At the PBE0 level, LuBaPI2 [P-6m2] (at 6 GPa) shows a theoretical direct gap Eg,dir of 2.074 eV. According to GLLB-SC, Mo4SSe5Te2 [P3m1] (-0.8% biaxial strain in the (0001) plane) has a theoretical direct gap Eg,dir of 1.277 eV. According to DFT-PBE, a 2D sheet of Hf6S10TeSe (under an in-plane biaxial strain of +1%) has a theoretical direct gap Eg,dir of 0.815 eV. According to DFT-PBE, CdZn3S2Te2 [Cmm2] (+1% uniaxial strain along [001]) has a theoretical direct gap Eg,dir of 0.597 eV. At the DFT (LDA) level, CdRb2Se2O6 [R-3m, No. 166] shows a theoretical direct gap Eg,dir of 4.122 eV. In the lab, it shows a band gap of 4.75 eV (powder, UV-vis diffuse reflectance). At the DFT-r2SCAN level, AlScBiN3 [P3m1, No. 156] shows a theoretical direct gap Eg,dir of 1.695 eV. At the HSEsol level, a 2D sheet of ScTeCl (-2% uniaxial strain along the shortest lattice vector) shows a theoretical direct gap Eg,dir of 3.066 eV. According to DFT-HSE06, WMoO6 [P4mm] has a theoretical direct gap Eg,dir of 1.196 eV. According to DFT-HSE06, PdK2Cl4 [P4/mmm, No. 123] (ε_biax = +3.6% in the (100) plane, all other strains zero) has a theoretical direct gap Eg,dir of 2.940 eV. When unstrained PdK2Cl4 (P4/mmm) is measured, the optical gap is 1.83 eV (single crystal, 8 K, optical absorption). According to GW (G0W0@PBEsol), alpha-AlNaO2 has a theoretical direct gap Eg,dir of 7.366 eV. At the mBJ level, NbYO4 [P2/c, No. 13] (initial structure: P2/c) shows a theoretical direct gap Eg,dir of 4.429 eV. Experimentally, NbYO4 (C2/c) has an optical gap of 4.4 eV (luminescence excitation spectrum). At the HSE03 level, GaScO3 [Cm, No. 8] (fixed ScAlO3 cell) shows a theoretical direct gap Eg,dir of 4.665 eV. At the HSE06@PBE level, PtSn3S6Se2 [Cm, No. 8] (pressure: 1 GPa) shows a theoretical direct gap Eg,dir of 1.441 eV. According to GW (G0W0@PBE), Ge2Sc2Te5 [P-3m1, No. 164] has a theoretical direct gap Eg,dir of 0.998 eV. At the PBE0@PBE level, Al2GaP3 [Cm, No. 8] (+4.5% [001] uniaxial strain, lateral dimensions fixed) shows a theoretical direct gap Eg,dir of 3.047 eV. At the DFT-HSE06 level, cubic ZrBaO3 shows a theoretical direct gap Eg,dir of 4.989 eV. Measurements on ZrBaO3 (Pm-3m) find a smallest direct gap of 4.89 eV (cubic perovskite, UV-visible transmittance). At the PBE0 level, Sc2GaAl3N6 [Cm] shows a theoretical direct gap Eg,dir of 5.055 eV. According to DFT (LDA), Sn4Se5S3 [Cm, No. 8] (-1% (010) biaxial strain) has a theoretical direct gap Eg,dir of 0.327 eV. At the DFT-PBEsol level, HfGe3O8 [C2/m] (on the lattice of TiGe3O8) shows a theoretical direct gap Eg,dir of 2.479 eV. According to DFT-PBEsol, Ge3Si3N8 [R-3m, No. 166] (uniaxial [1-100] strain of +1.2%) has a theoretical direct gap Eg,dir of 1.571 eV. At the r2SCAN+D4 level, Bi2O2S [I4/mmm, No. 139] shows a theoretical direct gap Eg,dir of 1.975 eV. At the HSE06@PBE level, xenotime YPO4 [I41/amd, No. 141] shows a theoretical direct gap Eg,dir of 8.085 eV. Experiment gives YPO4 (I41/amd) a band gap of 8.1 eV. At the HSE06@PBE level, In2GeSiO7 [Cm] shows a theoretical direct gap Eg,dir of 4.273 eV. At the DFT (LDA) level, Sn2LaNaO6 [Fm-3m, No. 225] (pressure: 5 GPa) shows a theoretical direct gap Eg,dir of 2.302 eV.